formula  space group  system  method  remark  result  measured
AlB3N4  No. 160  at 4.5 GPa  GGA-PBE  without LO-TO splitting  ω_max(Γ) 1218 1/cm  -
B2 PdCu  -  at 12 GPa  GGA-PBEsol  -  calculated band-gap energy 0.00 eV  PdCu (Pm-3m) at ambient pressure: band gap 0 eV (metallic, no gap)
PbSiO3  No. 63  -  PBE+D3  -  calculated direct band gap 1.247 eV  -
Mo2SeTe3  No. 156  +1.2% biaxial strain in the (0001) plane  rev-vdW-DF2  -  calculated band-gap energy 0.44 eV  -